Computed values

Calculations on CsGeTe$_2$ (P2$_1$/c) with r2SCAN+rVV10 yield a shear modulus of 8 GPa and a Young's modulus of 19 GPa.
With r2SCAN, we obtain for ErCo2Zn2C (P4/mmm, No. 123) a shear modulus of 84 GPa and a Young's modulus of 214 GPa.
Calculations on BeGe$_4$O$_9$ (C2/m) with HSE06 yield a volume of 9.2 Å³ per atom.
Calculations on Ca$_2$CdBi$_2$ (Pnma) with HSE06 yield a theoretical least direct gap of 0.55 eV.
With r2SCAN, we obtain for Ba$_3$FeMo$_2$O$_9$ (P4mm) a largest atomic moment of 3.70 μB, a magnetisation of 0.00 T, a size of the spin polarisation at Fermi level of 0.00 % and a lead of parallel spins over the best other order of -79.9 meV per magnetic atom.
Calculations on FeNiB2 (Pmc21) with revTPSS yield an energy of formation of -0.38 eV per atom.
Calculations on Be$_9$O$_6$N$_2$ (P6$_3$/mmc) with r2SCAN yield a bulk modulus of 222 GPa.
Calculations on the (010) surface of Fe$_2$Pd$_6$Cu (Fmmm) with r2SCAN yield a work function of 4.70 eV.
Calculations on chalcopyrite LiGaTe$_2$ (I-42d) with Meep, on r2SCAN+rVV10 with the gap of HSE06 yield a wire-grid extinction ratio at 248 nm of 59.4 dB and a wire-grid transmittance at 248 nm of 41 %.
Calculations on HgNbO3 (P41212) with r2SCAN yield a density of 7.50 g/cm³ and a cohesive energy of 5.22 eV/atom.
Calculations on SnGeO$_3$ (R-3) with TASK yield a theoretical band gap of 3.96 eV.
With r2SCAN, we obtain for Ag (Pmna) a net moment of 0.00 μB per atom.
In experiments on BiB3O6 (C2), the band gap is 4.55 eV (single crystal). Calculations on gamma-BiB$_3$O$_6$ (P2$_1$/c) with HSE06 yield a theoretical band gap of 4.94 eV.
Experiment gives ZnCl2 (P42/nmc) a density of 3.09 g/cm³ (β, calculated from lattice parameters). Calculations on HgI2-type ZnCl$_2$ with HSE06+D3 yield a theoretical least direct gap of 5.38 eV, a density of 3.18 g/cm³ and an energy above competing phases of -793 meV/atom.
With r2SCAN, we obtain for SrAgCuSiTe$_4$ (P3$_1$) an energy of formation of -0.56 eV per atom.
With r2SCAN+rVV10, we obtain for PbSn$_2$TeSe$_2$ (Pnma) a bulk modulus of 27 GPa.
Calculations on Zr3S4 (Cmmm) with r2SCAN yield a volume of 19.7 Å³ per atom.
With r2SCAN, we obtain for Ca$_3$Pr$_3$Th$_2$Zn$_4$ (P4/mmm) (remark: 4f moments left out) a largest atomic moment of 0.23 μB, a magnetisation of 0.00 T, a size of the spin polarisation at Fermi level of 0.00 % and a lead of parallel spins over the best other order of -14.5 meV per magnetic atom.
Calculations on Sm5Mg14Bi5 (P4/mmm) with r2SCAN yield a bulk modulus of 47 GPa.
With HSE06, we obtain for Pb$_3$Lu$_2$O$_6$ (R-3c) a theoretical least direct gap of 3.69 eV.
When SiC (6H, P63mc) is measured, the thermal conductivity is 4.9 W/(cm K) (in the basal plane, 298 K). Calculations on 2H-SiC (temperature: 300) with r2SCAN yield a lattice thermal conductivity in its best direction at 300 K by the Boltzmann equation in r2SCAN of 494.53 W/(m K), a mean lattice thermal conductivity with one isotope of each element at 300 K by the Boltzmann equation in r2SCAN of 531.35 W/(m K), a share of the heat-carrying phonons' scattering that is by four-phonon collisions at 300 K by the Boltzmann equation in r2SCAN of 1.2 %, a free path beyond which half of the heat is carried at 300 K by the Boltzmann equation in r2SCAN of 906.1 nm, a lattice thermal conductivity along a at 300 K by the Boltzmann equation in r2SCAN of 494.53 W/(m K) and a lattice thermal conductivity along b at 300 K by the Boltzmann equation in r2SCAN of 494.53 W/(m K).
With r2SCAN+rVV10, we obtain for the (001) surface of Y$_2$BiTe$_3$ (P-4m2) a surface energy of 0.58 J/m².
With r2SCAN, we obtain for IrPdGe (Pnma) an energy of formation of -0.31 eV per atom.
Calculations on Ca$_2$PtInGaAs$_3$ (P-6m2) with r2SCAN+rVV10 yield a theoretical band gap of 0.00 eV.